c-Zr3N4 (I-43d), +2% biaxial strain in the (001) plane | PET-OMat-S (machine-learned potential) | ΔE vs. the undeformed cell 9.051 meV/atom | average of the two in-plane principal stresses (tension taken as positive) 5.914 GPa
Zn<sub>6</sub>S<sub>5</sub>Te (#156) | PBEsol+U | volume per atom 21 A^3/atom
KSe<sub>8</sub> (#119) | DFT (r2SCAN) (remark: doubtful: it relaxed to a cell whose proportions differ from the given one's by over 8%) | volume per atom 35 A^3/atom
CaF2-type NiSi<sub>2</sub> | DFT (PBEsol) | average DOS within approximately ±0.2 eV of the Fermi level 0.298 states/eV per atom | average Fermi velocity 6.564 10⁵ m/s | directionally averaged bare plasma frequency 5.555 eV | bulk resistivity × MFP, directional mean 12.79 10⁻¹⁶ Ω m² [measured: plasma energy 4.6 eV]
Ti<sub>4</sub>Co<sub>2</sub>Al<sub>3</sub>Ga<sub>3</sub> (#139) | SOGGA (remark: doubtful) | mixing energy relative to Ti<sub>2</sub>CoAl<sub>3</sub> and Ti<sub>2</sub>CoGa<sub>3</sub> in the P4/mmm structure -2.311 meV/atom
Pb<sub>2</sub>BiNbO<sub>6</sub> (#146), at the lattice parameters of Sn<sub>2</sub>BiNbO<sub>6</sub> | rVV10 | calculated minimum direct band gap 2.454 eV
InAl<sub>5</sub>As<sub>3</sub>Sb<sub>3</sub> (#156), -1% equibiaxial strain in (11-20) | hybrid DFT (HSE06) | calculated E<sub>gap</sub> 1.1 eV
LaHfSbO<sub>6</sub> (#149) | DFT (r2SCAN) | ε(0) 17
ZrTiBr8 (P2) | MACE-MPA-0+D3(BJ) (machine-learned potential) | lowest ω<sub>opt</sub>(Γ) (< 0 if imaginary) 32.08 cm⁻¹
NbCoPb (F-43m), on the lattice of NbIrPb | DFT (PBEsol) | magnetic moment per atom 0.0 μ_B/atom
Sn<sub>2</sub>TiS<sub>6</sub> (#12) | hybrid DFT (HSE06) | calculated E<sub>gap</sub> 0.9 eV
Sc<sub>2</sub>CuAgSn<sub>2</sub>S<sub>6</sub> (#8), uniaxially strained by -1% along [100] | DFT (r2SCAN) (remark: without LO-TO splitting) | highest Γ-point phonon frequency 354 cm⁻¹
NaLi<sub>2</sub>SbBr<sub>6</sub> (#148) | hybrid DFT (HSE06) | E<sub>f</sub> -1.3 eV atom⁻¹
LiPbSeI (#160) | PBE0 | calculated minimum direct band gap 3.095 eV
1T-HfSe<sub>2</sub> (#164), uniaxially strained by -0.8% along [11-20] | rev-vdW-DF2 | ΔE vs. the undeformed cell 0.734 meV/atom | tension-positive uniaxial stress -0.927 GPa
cubic LaFeO3 (Pm-3m) | DFT (r2SCAN) | lowest ω<sub>opt</sub>(Γ) (< 0 if imaginary) 76.37 cm⁻¹
Ba<sub>2</sub>HfZrO<sub>6</sub> (#225), pressurized to 10 GPa | hybrid DFT (HSE06) | calculated E<sub>gap</sub> 5.0 eV
In<sub>2</sub>Ga<sub>2</sub>AlAs<sub>5</sub> (#119) | DFT (PBEsol) | lowest ω<sub>opt</sub>(Γ) (< 0 if imaginary) 45.73 cm⁻¹ | average κ<sub>L</sub> at room temperature 15.36 W/(m K) | phonon thermal conductivity perpendicular to the c-axis at room temperature 17.71 W/(m K) | Tr(κ<sub>L</sub>)/3 at room temperature with zero isotopic mass variance 15.42 W/(m K)
BaCa<sub>3</sub>Sn<sub>8</sub> (#155) | TASK | average DOS within approximately ±0.4 eV of the Fermi level 0.120 states/eV per atom
SnHfSiGeO<sub>7</sub> (#1), uniaxially strained by -2.4% along [001] | DFT (r2SCAN) (remark: without LO-TO splitting) | highest Γ-point phonon frequency 951 cm⁻¹
Sr2Sc3InO8 (Cm) | hybrid DFT (HSE06) | calculated minimum direct band gap 4.808 eV
EuAg<sub>2</sub>Si<sub>2</sub> (#139) | PBEsol+U | average DOS within approximately ±0.2 eV of the Fermi level 0.296 states/eV per atom | spin polarization near the Fermi level 6.61 % | largest local magnetic moment (spin contribution) 6.691 μ_B
CsRbLi<sub>2</sub>S<sub>2</sub> (#99) | DFT (PBEsol) | elastic Debye temperature θ<sub>D</sub> 238.9 K
Zr<sub>4</sub>C<sub>2</sub>SbP (#187) | PET-OMat-S (machine-learned potential) (remark: without LO-TO splitting) | highest Γ-point phonon frequency 504 cm⁻¹